crystal & symmetry & case & theory & bulk modulus [GPa] & measured \\
\hline
Sn3Au & Pm-3m & - & PET-MAD-S 1.6 (machine-learned potential) & 59 & - \\
NbGaCS & R3m & - & PET-OMat-S (machine-learned potential) & 98 & - \\
LiH2AlCO5 & Imma & - & MACE-MPA-0 (machine-learned potential) & 74 & - \\
iridium triphosphide (IrP3) & Im-3 & using the IrAs3 cell parameters & r2SCAN & 73 & - \\
HfBaNCl & R3m & - & PET-MAD-S 1.6 (machine-learned potential) & 63 & - \\
Sb2SeTe2 & C2/m & - & PET-OMAD-S+D3(BJ) (machine-learned potential) & 42 & Sb2SeTe2 (R-3m): bulk modulus 44 GPa (powder, high-pressure X-ray diffraction) \\
Al6WTi & P4/mmm & - & PET-OMat-S (machine-learned potential) & 121 & - \\
CsTlTiBr6 & P3m1 & - & PET-MAD-S 1.6 (machine-learned potential) & 11 & - \\